Simulation summary

| Formula | Space group | System | Method | Remark | Result | measured |
|---|---|---|---|---|---|---|
| ordered In0.2Al0.8Sb0.8As0.2 | R3m | - | PET-OMat-S (machine-learned potential) | - | formation enthalpy -0.16 eV/atom | - |
| ordered Mg0.25Cd0.75Te | Amm2 | - | r2SCAN | - | length of lattice vector a 4.626 angstrom; unit-cell parameter b 9.241 angstrom; lattice parameter c 13.05 angstrom; ρ 5.189 g/cm^3; mean NN distance 2.820 angstrom | - |
| WAg2S4 | I-42m | +1% uniaxial strain along [100] | r2SCAN+rVV10 | without LO-TO splitting | maximum zone-center phonon frequency (no LO-TO splitting) 452 1/cm | - |
| CrAgTe4 | P2/m | - | PET-OMat-S (machine-learned potential) | not the ground state | B0 25 GPa | - |
| scheelite-type VScO4 | I41/a | - | GAM | - | calculated energy band gap 2.29 eV | VScO4 (I41/amd): optical gap = 3.49 eV (77 K, lowest band of the luminescence excitation spectrum) |
| W2VTa | P2/m | - | HSE06 | - | formation enthalpy -0.04 eV/atom | - |
| BaAg2GeCl6 | R3 | - | HSE06 | - | calculated energy band gap 4.32 eV | - |
| alpha′-Ga2S3 | Cc | +1.2% biaxial strain in the (001) plane | DD-RSH-CAM | - | calculated energy band gap 3.54 eV | unstrained Ga2S3 (monoclinic, Cc): band gap = 3.05 eV (single crystal, 300 K, thermoreflectance) |
| SrBi2O4 | R-3m | +4.5% uniaxial strain along [11-20] | rVV10 | - | calculated minimum direct band gap 2.333 eV | - |
| LiNa2Sb | F-43m | - | HSE06 | - | B0 27 GPa | - |
| InAg2 | Fd-3m | - | r2SCAN | - | volume 20.1 Å³/atom | - |
| AuBa2O2Cl | R-3m | -1% biaxial strain in the (11-20) plane | MACE-MPA-0 (machine-learned potential) | - | energy difference ΔE with respect to the unstrained lattice 0.960 meV/atom; average in-plane normal stress (+ tensile, − compressive) -0.565 GPa | - |